DFT results

| formula | symmetry | case | functional | theoretical direct gap Eg,dir [eV] | measured |
|---|---|---|---|---|---|
| rutile GeO2 | P42/mnm | at 10 GPa | HSE | 4.097 | GeO2 (rutile, P42/mnm) at ambient pressure: band gap 4.68 eV (10 K, optical absorption) |
| cubic CsPbF3 | Pm-3m | -0.75% biaxial strain in the (001) plane | GGA-PBE | 2.866 | - |